First-principles data

Within DFT-LDA, hcp Ni is found to have a V/N of 10 Å³ per atom. In experiments on Ni (Fm-3m), the volume is 10.94 Å³/atom (293 K, diffraction).

Within DFT (PBEsol), Ti2Ta5 (space group R-3m, #166) (-1% uniaxial deformation along [11-20]) is found to have a V/N of 17 Å³ per atom.

Ba2SBr2 (space group R-3m) was studied in BEEF-vdW, where its frequency of the lowest Γ-point optical mode (negative values denote imaginary frequencies) equals 42.85 1/cm.

CaIn3 (space group Pm-3m, #221) was studied in DFT (PBEsol), where its modulus of rigidity (Hill average) equals 23.91 GPa, its Hill Young's modulus E_H equals 60.70 GPa, its elastic stiffness constant C11 equals 69.12 GPa, its elastic stiffness constant C12 equals 31.32 GPa, its elastic stiffness constant C44 equals 27.97 GPa and its Hill-averaged Poisson ratio equals 0.270.

Within PET-MAD-S 1.6 (machine-learned potential), SrBaSb (space group I4/mmm, #139) is found to have a frequency of the lowest Γ-point optical mode (negative values denote imaginary frequencies) of 51.41 1/cm.

AuGa2Sb3As6 (space group P3m1, #156) was studied in r²SCAN-L (remark: doubtful: it includes the strain energy of another functional's geometry), where its formation energy from the elements equals 0.0 eV per atom.

Y4Ir3Au (space group P4/mmm, #123) (pressurized to 3 GPa) was studied in vdW-DF (remark: doubtful), where its average DOS within approximately ±0.2 eV of the Fermi level equals 0.441 states/eV per atom.

Within r²SCAN+D3(BJ), C9H5N (space group P-1, #2) ((010) in-plane biaxial strain of +1.5%) is found to have a maximum first-shell H–neighbour separation r_max of 1.085 Å and an out-of-plane strain normal to (010) of -0.450 %.

Within M06-HF, C10H6Te2 (space group P-1, #2) ((001) in-plane biaxial strain of -1.2%) is found to have a calculated electronic band gap of 7.9 eV.

Within r2SCAN meta-GGA, CdAl4Se7 (space group C2/c, #15) is found to have a V/N of 26 Å³ per atom.

Within PET-OMat-S (machine-learned potential), Ti3NbC2N2 (space group R3m) is found to have a frequency of the lowest Γ-point optical mode (negative values denote imaginary frequencies) of 115.0 1/cm.

Sr3RuFe2S9 (space group P-3m1) was studied in r2SCAN meta-GGA (remark: doubtful), where its V/N equals 21 Å³ per atom.